DFT results

With GGA-PBEsol, we obtain for Hg2Zn3Te5 in Cm a computed widest gap near the Fermi level of 0.283 eV and a computed gap between filled and empty levels of 0.283 eV.

With HSE06 hybrid DFT, we obtain for a B atom occupying a Be lattice site (BBe) in BeHgS2 in P-4m2 (1 in 8) a computed widest gap near the Fermi level of 1.821 eV and a computed gap between filled and empty levels of 0.000 eV.

With GW (G0W0 from PBE), we obtain for a neutral In-on-Al antisite (InAl) in In2GaAl3As6 in P31m (36-atom cell) a computed widest gap near the Fermi level of 1.350 eV and a computed gap between filled and empty levels of 1.350 eV.

With CAM-B3LYP, we obtain for a neutral vacant In site (VIn) (site 2 of 2) in In2GaAl3P6 in P3m1 (36-atom cell) (remark: doubtful: the moment doesn't fit the electron count, so bands are partly filled on this k-mesh) a computed widest gap near the Fermi level of 0.726 eV, a computed gap between filled and empty levels of 0.000 eV, a net spin moment of the cell of 2 μB and a largest spin moment on one atom of 0.383 μB.

Calculations on YSc4AlN6 in Pm with HISS yield a computed widest gap near the Fermi level of 1.791 eV and a computed gap between filled and empty levels of 1.791 eV.

With HSE03, we obtain for a Re atom occupying an Al lattice site (ReAl) (4-fold site) in rhombohedral Al4C3 (1 in 28) a computed widest gap near the Fermi level of 1.004 eV and a computed gap between filled and empty levels of 0.984 eV. Experimentally, undoped Al4C3 (R-3m) has a band gap of 3.0 eV (approximate value).

Calculations on a neutral vacant Si site (VSi) (site 2 of 2) in ZrSi3O8 in Cmmm (24-atom cell) with HSE06 hybrid DFT (remark: doubtful: a hybrid seldom loses a moment, so this one has probably kept a false state from its start) yield a computed widest gap near the Fermi level of 4.026 eV, a computed gap between filled and empty levels of 0.674 eV, a net spin moment of the cell of 0.000 μB and a largest spin moment on one atom of 0.726 μB.

With r2SCAN meta-GGA, we obtain for O substituting for N (next to 5 Sc and 1 Y) in Y2Sc3In2N7 in I4mm (14.3% O) a computed widest gap near the Fermi level of 0.260 eV and a computed gap between filled and empty levels of 0.000 eV.

Calculations on a Lu atom occupying an Ac lattice site (LuAc) in AcHO2 in P21 (1 in 8) with HSE06 hybrid DFT yield a computed widest gap near the Fermi level of 4.932 eV and a computed gap between filled and empty levels of 4.932 eV.

Calculations on an As atom occupying a Si lattice site (AsSi) in wurtzite-stannite Cu2CdSiS4 (1 in 4) with GGA-PBEsol yield a computed widest gap near the Fermi level of 0.786 eV and a computed gap between filled and empty levels of 0.000 eV. As measured, undoped Cu2CdSiS4 (Pmn21) has an optical gap of 2.52 eV (at an unstated temperature, by diffuse reflectance spectroscopy).

With DSH, we obtain for pyroxene-type BiGaO3 a computed widest gap near the Fermi level of 3.845 eV and a computed gap between filled and empty levels of 3.845 eV.

Calculations on a Hf atom occupying an Y lattice site (HfY) (8-fold site) in Y3TaO7 in Cmcm (1 in 12) with DD-RSH-CAM yield a computed widest gap near the Fermi level of 3.534 eV, a computed gap between filled and empty levels of 2.554 eV, a net spin moment of the cell of 1 μB and a largest spin moment on one atom of 0.408 μB.

With optB88-vdW, we obtain for HfGeO4 in P4/nbm a computed widest gap near the Fermi level of 3.968 eV and a computed gap between filled and empty levels of 3.968 eV.

Calculations on beta-InSe in P63/mmc with HSE06+D3(BJ) yield a computed widest gap near the Fermi level of 1.240 eV and a computed gap between filled and empty levels of 1.240 eV. Experimentally, it has a band gap of 1.27 eV (300 K, optical absorption).

With r2SCAN meta-GGA, we obtain for LiCl2 in P-1 a computed widest gap near the Fermi level of 3.038 eV and a computed gap between filled and empty levels of 3.038 eV.

With DD-RSH-CAM, we obtain for CaIn2O4 in Cmcm a computed widest gap near the Fermi level of 4.306 eV and a computed gap between filled and empty levels of 4.306 eV. Experimentally, CaIn2O4 (orthorhombic, Pnma) has a band gap of 3.88 eV (powder, diffuse reflectance).